Computed values

* Zn2HgMg2Se5 [I-4m2, tetragonal]: PET-OMat-S+D3(BJ) (machine-learned potential) energy of formation -0.8 eV/atom
* PbTiScN [P-6m2, hexagonal]: r2SCAN+SOC energy of formation -1.2 eV/atom
* AgCr2N [Pmmn, orthorhombic]: PET-OMat-S (machine-learned potential) (remark: not the ground state) energy of formation -0.1 eV/atom
* Hg4BeS5 [R3m, rhombohedral]: DFT (r2SCAN) energy of formation -0.3 eV/atom
* Cr2Al2C3 [C2/m, monoclinic]: DFT (PBEsol) energy of formation 0.1 eV/atom
* Rh2NpGe2 [I4/mmm, tetragonal]: BEEF-vdW (remark: doubtful: the cell isn't fully relaxed) energy of formation -0.6 eV/atom
* FeCuCaGe2 [I-4m2, tetragonal]: PET-OMat-S (machine-learned potential) (remark: not the ground state) energy of formation -0.3 eV/atom
* Pb3Pd2Hf3 [P-62m, hexagonal]: r2SCAN+SOC energy of formation -0.3 eV/atom
* GaAu3 [Pnma, orthorhombic]: optB88-vdW (remark: doubtful: it includes the strain energy of another functional's geometry) energy of formation 0.0 eV/atom
* V2TaC2 [Immm, orthorhombic]: hybrid DFT (HSE06) energy of formation -0.7 eV/atom
* Sn3TaS8 [P-3m1, trigonal]: r2SCAN+D3(BJ) energy of formation -0.7 eV/atom
* Ta2LiNaO6 [R3, rhombohedral], 50% unlike-species pairs, R3 ordering: r2SCAN+D3(BJ) energy of formation -2.8 eV/atom
* La2ZrN2Se2 [I4/mmm]: RPA@r2SCAN energy of formation -1.9 eV/atom
* SrI2 [P63/mmc]: SCAN energy of formation -1.9 eV/atom; vs experiment: SrI2 (Pbca): formation enthalpy = -136.1 kcal/mol (298 K)
* Al3B5N5P3 [P3m1, trigonal]: MACE-MPA-0 (machine-learned potential) (remark: doubtful: it includes the strain energy of another functional's geometry) energy of formation -0.3 eV/atom
* SiS2 [I4/mcm, tetragonal]: SCAN+rVV10 energy of formation -0.8 eV/atom; vs experiment: SiS2 (Ibam): formation enthalpy = -250.6 kJ/mol (298 K)
* L21 Co2MnGe: r2SCAN-L energy of formation -0.3 eV/atom; vs experiment: formation enthalpy = -127 kJ/mol (give or take 0.031, at 298 K, by direct synthesis calorimetry)
* ordered Sn0.5Ge0.5Pb2 [P3m1, trigonal]: DFT (r2SCAN) energy of formation 0.2 eV/atom
* Ta6AlGaP [P-6]: MS0 (remark: doubtful: it includes the strain energy of another functional's geometry) energy of formation -0.4 eV/atom
* In3Fe2Ce [P6/mmm, hexagonal]: PET-OMat-S (machine-learned potential) energy of formation 0.1 eV/atom
* Nb2Mo2SeTe7 [P3m1]: rev-vdW-DF2 energy of formation -0.4 eV/atom
* IrMoSi [P-62m, hexagonal]: MACE-MPA-0 (machine-learned potential) energy of formation -0.5 eV/atom
* In2FeS4 [I-4, tetragonal]: DFT (PBEsol) energy of formation -0.4 eV/atom
* PdK2 [P6/mmm, hexagonal]: rMS-RPBEl energy of formation 0.4 eV/atom